[DFT-PBE] orthorhombic Na3ScAs2 [Cmmm]: atomic volume = 30.3 A^3/atom
[DFT-PBE] orthorhombic Hg2Zn3SeTe4 [Imm2], -1.5% (001) biaxial strain: atomic volume = 31.0 A^3/atom
[rev-vdW-DF2] tetragonal SnPbS2 [P4mm]: atomic volume = 25.4 A^3/atom
[DFT-PBE] rhombohedral ZnSiPBi [R3m], under 1 GPa: atomic volume = 24.7 A^3/atom
[PBE+D3(BJ)] hexagonal MoSSe [P63mc], +1.6% (0001) biaxial strain: atomic volume = 18.9 A^3/atom
[PET-OMat-S (machine-learned potential)] O3-NaRhO2 [R-3m], +0.75% biaxial strain in the (0001) plane: atomic volume = 11.2 A^3/atom; vs experiment: unstrained NaRhO2 (R-3m): volume 10.75 Å³/atom (diffraction)
[SevenNet-0 (machine-learned potential)] rhombohedral ordered Sn0.25Si0.75 [R3m]: atomic volume = 23.4 A^3/atom
[DFT-PBEsol] A7 Sb, under 0.5 GPa: atomic volume = 29.5 A^3/atom; vs experiment: Sb (R-3m) at ambient pressure: volume 30.14 Å³/atom (diffraction)
[DFT-PBEsol] delta′-NbN [P63/mmc]: atomic volume = 10.4 A^3/atom; vs experiment: volume 10.55 Å³/atom (diffraction)
[SevenNet-l3i5 (machine-learned potential)] rhombohedral KLiBi2O6 [R32]: atomic volume = 14.2 A^3/atom
[PBE+D3(BJ)] CdI2-type SiS2 [P-3m1]: atomic volume = 17.7 A^3/atom; vs experiment: SiS2 (I-42d): volume 21.34 Å³/atom (diffraction)
[rev-vdW-DF2] PbGeSe3 [R3m]: atomic volume = 24.7 A^3/atom
[r²SCAN+D4] wurtzite InN [P63mc]: atomic volume = 15.5 A^3/atom; vs experiment: volume 15.39 Å³/atom (diffraction)
[DFT-PBE] tetragonal PbTiO3 [P4mm], -1.5% uniaxial strain along [110]: atomic volume = 14.1 A^3/atom; vs experiment: unstrained PbTiO3 (P4mm): volume 12.63 Å³/atom (diffraction)
[GFN1-xTB (tight binding)] Ga3AlN4 [Cm], -3% uniaxial strain along [001]: atomic volume = 12.6 A^3/atom
[DFT-PBE] rhombohedral Zr2Ti4NbN7 [R-3m], under 12 GPa: atomic volume = 10.1 A^3/atom